We ran PET-MAD-S 1.6 (machine-learned potential) on Hf2GaAl3 (R-3m) and found that its elastic constant C44 is 92.19 GPa, its Poisson's ratio (Hill average) is 0.194, its longitudinal speed of sound in a polycrystal is 5.363 km/s, its transverse speed of sound in a polycrystal is 3.305 km/s and its elastic Debye temperature is 424.1 K.
When Ba2Sr2P2O (I4/mmm) (-1% equibiaxial strain in (001)) is calculated with PBEsol, the volume is 27.1 Å³ per atom.
We ran PBEsol on 2H-YCuO2 (P63/mmc) (-1% equibiaxial strain in (0001)) and found that its energy relative to the unstrained cell is 1.868 meV/atom and its mean in-plane stress, positive in tension is -2.011 GPa.
We ran HSE06 on TiPTe (Immm) and found that its bulk modulus is 113 GPa.
When CsCaIrH6 (F-43m) is calculated with rev-vdW-DF2, the mean electron effective mass is 0.95 electron masses.
When NaCuHgGeSSe3 (P1) (on the lattice of NaCuHgSnSSe3) is calculated with r²SCAN (remark: without LO-TO splitting), the highest zone-center phonon frequency is 326 cm⁻¹.
As measured, MnPd2In (L2_1, Fm-3m) at ambient pressure has a = 6.373 Å. We ran r²SCAN on Heusler MnPd2In (P = 2.5 GPa) and found that its lattice constant a is 6.339 Å, its density is 9.977 g/cm³, its mean distance to the nearest neighbour is 2.745 Å, its shortest distance from Pd to its first shell of neighbours is 2.745 Å, its longest distance from Pd to its first shell of neighbours is 2.745 Å and its change in volume is -1.748 %.
When spinel MgV2O4 (Fd-3m) is calculated with HSE06 (remark: not the ground state), the net magnetic moment is 0.57 μB per atom.
When TaTiSi2P2 (P4mm) is calculated with AM05, the formation energy is -0.78 eV per atom.
When TiVN (P4/nmm) is calculated with HISS (remark: without LO-TO splitting), the highest zone-center phonon frequency is 646 cm⁻¹.
When Bi2Sb2SSeTe4 (Cm) is calculated with LDA (remark: doubtful: it includes the strain energy of another functional's geometry), the formation energy is -0.19 eV per atom.
When AuInTe2 (R3m) is calculated with PBEsol, the formation energy is -0.15 eV per atom.
We ran HSE06 on MgTaPt6 (Cmmm) and found that its volume is 15.4 Å³ per atom.
When Sr2CuO3 (Immm) is measured, the optical gap is 1.5 eV (roughly, the absorption edge, at an unstated temperature). When Sr2CuO3 (Immm) is calculated with PBEsol+U+SOC, the theoretical band gap is 0.00 eV.
We ran TM on La2AsSb (P4/mmm) and found that its volume is 31.6 Å³ per atom.
We ran r²SCAN on Al3Zr (P4/mmm) (remark: doubtful) and found that its mean Fermi velocity is 4.451 10⁵ m/s and its Drude plasma energy (along c) is 5.872 eV.